First-principles data

When rhombohedral CoNiSi4 (R-3m) (+0.5% biaxial strain in the (10-10) plane) is calculated with DFT (PBEsol), the mean density of states in a window of roughly ±0.2 eV centred on EF is 0.180 states/eV per atom, the total energy per atom referenced to zero strain is 0.633 meV/atom and the average of the two in-plane principal stresses (tension taken as positive) is 1.559 GPa.
Experiment gives In2O3 (R-3c) an optical gap of 3.08 eV (rhombohedral (corundum-type), from the matched diffraction card and hexagonal indexing, powder, UV-visible absorption). When corundum-type In2O3 is calculated with WC, the computed electronic band gap is 0.84 eV.